Formula, Symmetry, Case, measured, Method, Remark, Result
GaCuTiSc, "P4mm, #99", -, -, DFT (PBEsol), -, ΔEf -0.36 eV/atom
Sr2CdO3, Imm2, -, -, hybrid DFT (HSE06), -, calculated VBM–CBM gap 2.83 eV
ordered SnSe0.5Te0.5, "Pmmn, #59", constrained to the Pb2SeTe lattice, -, TASK, -, density of states within about 0.2 eV of the Fermi energy 0.016 states/eV per atom
monoclinic WO3, "P2_1/c, #14", [010] axis strained uniaxially by +1%, -, DFT (PBEsol), "doubtful: the cells may differ in a second way, such as a distortion that only some of them made, so their differences needn't come from the stated change", lowest optical phonon frequency at Γ (imaginary shown as negative) 29.38 cm⁻¹
Ca3SiO5, "P-43m, #215", -, Ca3SiO5 (Cm): volume = 13.36 Å³/atom (diffraction), rigid-ion Morse (force field), -, V/N 14.0 A^3/atom
AgV, "P4/nmm, #129", constrained to the TiAg lattice, -, DFT (r2SCAN), -, density of states within about 0.2 eV of the Fermi energy 0.769 states/eV per atom; spin polarization near the Fermi level 56.11 %; largest atomic spin magnetic moment 1.007 μB
CdBeSe2, "I-42d, #122", -, -, DFT (PBEsol), -, lowest optical phonon frequency at Γ (imaginary shown as negative) 57.73 cm⁻¹; mean high-frequency relative permittivity 6.986; average κL at room temperature 7.541 W/mK; 300 K lattice thermal conductivity (LTC) transverse to the c axis 7.957 W/mK; c-axis lattice thermal conductivity at room temperature 6.709 W/mK; lattice thermal conductivity (κxx + κyy + κzz)/3 at room temperature with one isotope per element 7.782 W/mK
Zn4S2SeTe, P3m1, -, -, hybrid DFT (HSE06), -, calculated VBM–CBM gap 1.23 eV